How well do first-principles methods describe IrGe4 (P3121)?

Debye temperature. Calculations give 351 K with r2SCAN. Measurements give 357.8 K (calorimetric, low-temperature specific heat) and 362 K (single crystal, calorimetric, low-temperature specific heat).

Lattice constant a. Calculations give 6.235 Å with r2SCAN. Measurements give 6.211 Å (hexagonal), 6.209 Å (single crystal, 300 K, X-ray diffraction) and 6.215 Å (hexagonal).

Lattice constant c. Calculations give 7.802 Å with r2SCAN. Experiment gives 7.784 Å (hexagonal), 7.772 Å (hexagonal), 7.77 Å (hexagonal) and 7.765 Å (290 K, X-ray diffraction).